When Br1 O1 Sb1 (P4/nmm, no. 129) is calculated with B1WC, the calculated band gap is 2.4 eV.

We ran GGA-PBEsol on C8 Cr3 Hf2 Ta3 (P2/m, no. 10) and found that its density of states within about 0.4 eV of the Fermi level is 0.490 states/eV per atom, its spin polarisation near the Fermi level is 31.49 %, its shear modulus (Hill average) is 191.7 GPa, its Young's modulus (Hill average) is 468.9 GPa, its largest spin moment on one atom is 1.644 μB and its Poisson's ratio (Hill average) is 0.223.

When As2 Co1 Mo1 (P63/mmc, no. 194) is calculated with MACE-MPA-0 (machine-learned potential) (remark: without LO-TO splitting), the highest zone-center phonon is 239 cm-1.

We ran optB88-vdW on L12 TiPd3 (Pm-3m, no. 221) and found that its calculated band gap is 0.0 eV.

We ran GGA-PBEsol on Pd1 Pt4 (C2/m, no. 12) (at 8 gigapascals) and found that its volume is 14 Å³/atom.

When N (P42/mnm) is calculated with HSE06+D3, the calculated smallest direct gap is 9.374 eV and the energy relative to the P63/mmc structure is -6.58 meV/atom. As measured, N2 (Pa-3) has an optical gap of 8.5 eV (film, 6 K, VUV absorption).

We ran r²SCAN on Ca1 Cu1 O2 (Cmmm, no. 65) (at 12 gigapascals) and found that its longest distance from Ca to its first shell of neighbours is 2.449 Å and its change in volume is -7.904 %.

We ran GGA-PBEsol on Mn1 N1 (I4/mmm, no. 139) ((001) plane strained biaxially by -1%) (remark: doubtful) and found that its magnetocrystalline anisotropy per volume (positive for an easy axis) is 1.498 MJ/m³.

When Al2 Ga1 N5 Sc2 (R-3m, no. 166) is calculated with GGA-PBEsol, the bulk modulus is 232 GPa.

When Ti6AlGa2N3 (C2/c) is calculated with HSE, the density of states within about 0.4 eV of the Fermi level is 0.315 states/eV per atom.

When C2 Nb3 (P4/mbm, no. 127) is calculated with PET-MAD-S 1.6 (machine-learned potential), the formation energy is -0.3 eV/atom.

When Hf1 In1 Pd2 (P4/mmm, no. 123) ((001)-plane biaxial strain: +1.6%, cell clamped out of plane) is calculated with WC, the density of states within about 0.2 eV of the Fermi level is 0.527 states/eV per atom and the mean Fermi velocity is 3.961 10⁵ m/s.

When O3 Rh1 Sr1 (P63/mmc, no. 194) is calculated with HSE, the lowest optical phonon at the zone centre (negative if imaginary) is -618.1 cm⁻¹.

When Sn4PbSiN2 (P2/m) is calculated with GGA-PBEsol (remark: without LO-TO splitting), the highest zone-center phonon is 414 cm-1.

When B1 Ga3 N2 P2 (Pm, no. 6) is calculated with GGA-PBEsol, the density is 4.572 g/cm³, the mean distance to the nearest neighbour is 1.953 Å, the lattice constant a is 4.803 Å, the lattice constant b is 2.695 Å, the lattice constant c is 8.712 Å and the β of the conventional cell is 93.39 °.

When Mn4 Ti1 V3 (C2/m, no. 12) is calculated with r²SCAN (remark: doubtful: it includes the strain energy of another functional's geometry), the formation energy is -0.2 eV/atom.

When Ba1 Ca1 Mn1 O4 (I4mm, no. 107) is calculated with HSE, the formation energy is -2.4 eV/atom.

We ran HSE on ReO3-type UO3 and found that its calculated band gap is 3.3 eV. Experiment gives it a band gap of 2.17 eV (experimental value quoted from Idriss).

When Au4 Cd3 La1 (P4/mmm, no. 123) is calculated with r²SCAN, the density is 11.20 g/cm³, the mean distance to the nearest neighbour is 2.791 Å, the lattice constant a is 5.187 Å, the lattice constant c is 6.967 Å and the mean distance from the Cd site to its first shell of neighbours is 2.816 Å.

We ran EAM (force field) on Ta4 Zr1 (Fmmm, no. 69) and found that its volume is 19 Å³/atom.

We ran GGA-PBEsol on orthorhombic LaTaO4 ([001]–[100] shear strain: +1.5%) and found that its energy relative to the unstrained cell is 0.938 meV/atom and its shear stress is 1.490 GPa.

When C10H12N2O8S2 (P-1, no. 2) is calculated with r2SCAN+D3(BJ), the lattice constant a is 6.792 Å, the lattice constant b is 6.920 Å, the lattice constant c is 7.887 Å, the density is 1.700 g/cm³, the mean distance to the nearest neighbour is 1.184 Å and the shortest distance from H to its first shell of neighbours is 1.038 Å.

We ran HSE on Ag4 In1 Sb1 Sn2 (Pmm2, no. 25) (remark: doubtful: it relaxed to a cell whose proportions differ from the given one's by over 8%) and found that its formation energy is 0.1 eV/atom.

We ran PET-OMat-S (machine-learned potential) on Ir4 Mn1 Mo3 (Cmmm, no. 65) and found that its formation energy is -0.3 eV/atom.